We ran DFT-LDA on KRbTiF4Cl2 [Cm] (remark: doubtful) and found that its electron effective mass is 5.48 m₀.
We ran sX-LDA on In2Al5As6Sb [R3m, #160] (-1.5% biaxial strain in the (0001) plane) and found that its calculated E_g is 0.00 eV.
When silver aluminate [P63/mmc, #194] (-1% biaxial strain in the (0001) plane) is calculated with r2SCAN meta-GGA, the volume is 10.8 Å³/atom. Experimentally, unstrained AgAlO2 (P63/mmc) has a volume of 11.09 Å³/atom (diffraction).
We ran r2SCAN meta-GGA on ScZrMn4 [F-43m, #216] (remark: doubtful: the cells may be in different spin or electronic states, so their differences needn't come from the stated change) and found that its lowest optical phonon frequency at Γ (imaginary shown as negative) is -60.80 cm⁻¹.